Simulation summary

1. WZrS3Se (space group P3m1, #156), neutral tungsten vacancy (V_W), 24-atom simulation cell, with respect to the elemental phases: TPSS (remark: doubtful: it includes the strain energy of another functional's geometry) E_f 5.45 eV
2. Ba2OS(11-20) (space group R-3m, #166), 6.2 Å thick: PBE+D3(BJ) E_surf 0.95 J/m2
3. CdNa6Cl8 (space group Fm-3m, #225): PBE Voigt–Reuss–Hill shear modulus 11.77 GPa, isotropic Young's modulus in the Voigt–Reuss–Hill (VRH) scheme 29.62 GPa, stiffness matrix element C11 38.48 GPa, stiffness matrix element C12 11.38 GPa, stiffness matrix element C44 10.71 GPa, isotropic Poisson ratio (VRH) 0.258
4. GaAlIn2Te4 (space group P3m1, #156): LDA volume per atom 31.3 A^3/atom
5. MgBe3O4 (space group I-42m, #121), substitutional copper on the magnesium site (Cu_Mg), 1-in-8 replacement: r2SCAN unit cell dimension a 4.041 angstrom, unit cell dimension c 7.760 angstrom, mean dopant-site bond length (CN = 4) 1.914 angstrom, relative change in volume per atom -0.091 %
6. NiCoSi2 (space group Pmc21, #26): r2SCAN formation energy per atom -0.46 eV/atom
7. Pb5Sb(10-10) (space group R32, #155), 3.4 Å thick: PBEsol E_surf 0.49 J/m2
8. Li3PSe2S2 (space group Fmm2, #42): PBE+D4 (remark: doubtful) me* 1.08 m_e
9. Al3GaP4 (space group Cm), (010) surface, 5.8 Å film: PBEsol E_surf 0.93 J/m2
10. SnTiO4(010) (space group Cmmm, #65), 13.3 Å thick: PBE ionization energy 7.29 eV
11. rhombohedral Bi(0001), 15.5 Å thick: r2SCAN average nearest-neighbor distance 3.074 angstrom, geometric slab thickness excluding atomic radii 14.11 angstrom, closest atom–atom distance 3.072 angstrom
12. Hf2Zr2C3N (space group R-3m), neutral N vacancy, 32-atom cell, from the pure elements: r2SCAN E_f 3.97 eV
13. C (space group Fd-3m): HSE06@PBE theoretical energy band gap 5.27 eV; vs experimental value: band gap 5.45 eV (diamond, undoped)
14. zinc-blende GaP: PBE static relative permittivity 13.0; vs experimental value: static permittivity 11.1 (zincblende, 298 K)
15. CaI2 (space group Pnnm, #58), neutral hydrogen in an interstitial position (H_i), calculated in a cell of 24 atoms: r2SCAN cell spin magnetic moment 1 μ_B
16. zinc-blende AlP (space group F-43m, #216): PBE0@PBE theoretical energy band gap 2.91 eV; vs experimental value: band gap 2.45 eV (300 K, indirect absorption edge)
17. Bi2O2Se (space group I4/mmm): PBEsol volume per atom 18.3 A^3/atom; vs experimental value: volume 18.49 Å³/atom (diffraction)
18. Pd4Y3 (space group R-3, #148): r2SCAN unit cell dimension a 13.21 angstrom, unit cell dimension c 5.734 angstrom
19. Cd2Cu3Co3N2 (space group P-4m2, #115), substitutional manganese on the copper site (Mn_Cu) (site 2 of 2), 16.7% Mn substitution: PBE unit cell dimension a 3.871 angstrom, unit cell dimension c 7.925 angstrom, mean dopant-site bond length (CN = 2) 1.894 angstrom, relative change in volume per atom -0.178 %
20. Nb3TaN4(100) (space group Imm2, #44), 5.9 Å thick: PBEsol average nearest-neighbor distance 2.100 angstrom, geometric slab thickness excluding atomic radii 4.214 angstrom, closest atom–atom distance 2.029 angstrom
21. CrSiTe3 (space group R-3), sheet, 2 layers: vdW-DF-cx ionization energy 5.07 eV
22. zinc-blende BiTl(110), 19.4 Å thick: r2SCAN+SOC (remark: doubtful: it includes the strain energy of another functional's geometry) E_surf 0.24 J/m2
23. Ti2FeP2Cl2(010) (space group Cm, #8), 8.2 Å thick: r2SCAN (remark: doubtful: it includes the strain energy of another functional's geometry) E_surf 0.57 J/m2
24. As2S3 (space group P-1, #2), sheet, 2-layer-thick film: LDA me* 1.35 m_e